First-principles data

CsCl-type ScRu by r2SCAN → compression modulus 152 GPa
thorium silicide Th3Si4 (Immm) by r2SCAN → net spin moment 0.0 Bohr magnetons per atom
rubidium copper beryllium chloride Rb2CuBeCl6 (P21/m) by r2SCAN+rVV10 → density ρ 2.90 g/cm3, formation energy ΔEcp relative to the most competing phases 23 meV/atom, cohesive energy 3.47 eV/atom
Mo2MnB2 (P4/mbm) by PBE → E_form -0.5 eV/atom
sodium aluminum selenide NaAlSe2 (I4/mcm) by r2SCAN+rVV10 → net spin moment 0.0 Bohr magnetons per atom
Na2Mn2As2O7(AsO4) (P1) by r2SCAN+U (remark: the magnetic order is undecided) → maximum local magnetic moment 4.11 μB, Js 0.43 T, ferromagnetic stabilization energy relative to the lowest competing magnetic order 0.0 meV per magnetic atom
SmPdTl (P-62m) by PBE → mean atomic volume 23 Å^3/atom [observed: volume 22.42 Å³/atom (diffraction)]
lithium molybdenum fluoride LiMoF4 (P2/m) by r2SCAN+U → mean atomic volume 12 Å^3/atom
cesium silver iron fluoride Cs2AgFeF6 (P4/mmm) by r2SCAN+U → maximum local magnetic moment 4.03 μB, Js 0.00 T, ferromagnetic stabilization energy relative to the lowest competing magnetic order -38 meV per magnetic atom
nickel chromium fluoride NiCrF6 (R-3) by r2SCAN → mean atomic volume 11 Å^3/atom
La3WN5 (I4/mcm) by r2SCAN → density ρ 7.82 g/cm3, cohesive energy 6.29 eV/atom
cesium iron oxide CsFeO2 (I-42d) by r2SCAN+rVV10 → density ρ 5.09 g/cm3, cohesive energy 4.69 eV/atom
manganese vanadium oxide MnV4O5 (R-3m) by r2SCAN+U → E_form -2.1 eV/atom
Rb3Mn2O4 (C2) by r2SCAN+rVV10 → density ρ 4.26 g/cm3, formation energy ΔEcp relative to the most competing phases 69 meV/atom, cohesive energy 4.07 eV/atom
FeF4 (P21212) by r2SCAN+U → E_form -2.1 eV/atom
CsBH4S4 (P4/n) by HSE06 → computed band-gap energy 5.2 eV
Hf2GeO6 (C2/c) by r2SCAN → E_form -3.1 eV/atom
InVF3 (C2/m) by r2SCAN+U → E_form -2.5 eV/atom
Tl2MnGeSe4 (I-42m) by r2SCAN+rVV10 → maximum local magnetic moment 4.30 μB, Js 0.00 T, ferromagnetic stabilization energy relative to the lowest competing magnetic order -18 meV per magnetic atom
ArK2Te (Fm-3m) by HSE06 → computed smallest direct gap 3.46 eV
LaNF (C2/m) by r2SCAN+rVV10 → E_form -2.7 eV/atom
potassium strontium chloride KSrCl3 (Pnma) by r2SCAN → E_form -2.6 eV/atom
manganese molybdenum oxide MnMo2O7 (P312) by r2SCAN+U → net spin moment 0.0 Bohr magnetons per atom
Ag3PO4 (R3c) by r2SCAN → net spin moment 0.0 Bohr magnetons per atom
BaFe2AsTe2 (Cmcm) by r2SCAN+rVV10 → density ρ 5.79 g/cm3, formation energy ΔEcp relative to the most competing phases 55 meV/atom, cohesive energy 4.09 eV/atom
YOBr (P4/nmm), orbitals: Br O Y by r2SCAN+D4 → Y d-projected weight of the lowest unoccupied states in a free-standing layer 39 %
rhodochrosite (MnCO3) by r2SCAN+U → mean atomic volume 10 Å^3/atom [observed: volume 10.29 Å³/atom (295 K, diffraction)]
α-P3N5 (C2/c) by HSE06 → computed smallest direct gap 5.33 eV
LiBrO4 (Cmcm) by rev-vdW-DF2 → computed smallest direct gap 2.87 eV
Ba3Fe8Ge3As5 (Amm2) by r2SCAN → density ρ 5.64 g/cm3, formation energy ΔEcp relative to the most competing phases 141 meV/atom, cohesive energy 4.04 eV/atom, density of states at the Fermi energy 0.21 per eV per atom
K2CoAs2 (Cmcm) by r2SCAN+rVV10 → net spin moment 0.0 Bohr magnetons per atom
NaMnSi2O6 (C2/c) by r2SCAN+U → computed smallest direct gap 1.33 eV